Simulation summary

DFT-LDA run on Pt2GeSi (Pmc21), Sb substituting for Si, under +1% of biaxial strain in the (001) plane (on the ordered crystal's own axes), 25% Sb finished: average DOS within approximately ±0.4 eV of the Fermi level = 0.296 states/eV per atom
DFT-LDA run on BiSb3Te6 (Cm, No. 8), neutral missing Te atom (v_Te) (site 6 of 6), 30-atom supercell, elemental reference states finished: formation energy E_f = 1.83 eV
DFT (r2SCAN) run on Sn4SeSO6 (R3m) finished: alloy formation enthalpy from the R-3m parent compounds Sn2SO3 and Sn2SeO3 = 1.254 meV per atom
DFT (r2SCAN) run on rock-salt TiC (Fm-3m), Mn substituting for Ti, 1 in 16 finished: average DOS within approximately ±0.4 eV of the Fermi level = 0.137 states/eV per atom, electron spin polarization in an energy window around EF = -0.51 %, total spin magnetic moment of the cell = 2.737 μB, maximum atom-resolved spin moment = 2.481 μB
HSE06@PBE run on GaAlAs2 (Pmn21), (110) surface, 10.8 Å film finished: theoretical lowest direct bandgap = 1.551 eV
HSE06@PBE run on zinc-blende GaP (F-43m), (110) surface, 9.6 Å film finished: CBM depth below vacuum = 4.17 eV; vs experiment: electron affinity = 3.74 eV ((110) face, photoemission ionisation energy less the band gap)
DFT (PBE) run on CoNiSi (Pmn21), (100) surface, 7.4 Å film finished: average DOS within approximately ±0.2 eV of the Fermi level = 1.083 states/eV per atom
hybrid DFT (HSE06) run on ordered Hf0.25Zr0.75O2 (P-4m2, No. 115), Y incorporated on the Zr sublattice (Y_Zr) (site 1 of 2), with 16.7% yttrium finished: theoretical max. energy gap near EF = 5.319 eV, theoretical E_LUMO − E_HOMO = 0.000 eV, total spin magnetic moment of the cell = 1 μB, maximum atom-resolved spin moment = 0.128 μB
DFT (PBEsol) run on TaGe2Sb (R3m, No. 160) finished: average DOS within approximately ±0.2 eV of the Fermi level = 0.545 states/eV per atom, average band velocity magnitude at EF = 3.870 10⁵ m/s
DFT (PBE) run on EuY2Se4 (I-42d, No. 122), Ca incorporated on the Y sublattice (Ca_Y), on 1 of 8 sublattice sites finished: total spin magnetic moment of the cell = 27 μB, maximum atom-resolved spin moment = 6.650 μB
MEAM (force field) run on NiPd(11-20) slab (R-3m, No. 166), film thickness 3.9 Å finished: surface energy γ = 1.61 J/m^2
DFT (PBE) run on ordered W0.5Mo0.5O3 (Pm, No. 6), two-dimensional structure, 1 ML finished: average electron effective mass = 0.52 m_e
rev-vdW-DF2 run on ordered W0.5Mo0.5Te2 (Pmma, No. 51), two-dimensional structure, 3 layers thick finished: VBM depth below vacuum = 4.95 eV
DFT (PBEsol) run on TiNbMo2 (Imm2), (010) surface, 4.5 Å film finished: theoretical E_gap = 0.00 eV
DFT (PBEsol) run on Si2CGe (R3m, No. 160) (remark: doubtful: it includes the strain energy of another functional's geometry) finished: ΔHf = 0.33 eV per atom
DFT (r2SCAN) run on AlIn5WO12 (P1) finished: ρ = 7.171 g/cm³, average distance from each atom to its closest neighbor = 1.973 Å, cell length a = 6.004 Å, cell parameter along the b axis = 6.279 Å, lattice constant c = 6.295 Å, average distance between Al and its 6 nearest neighbours = 2.049 Å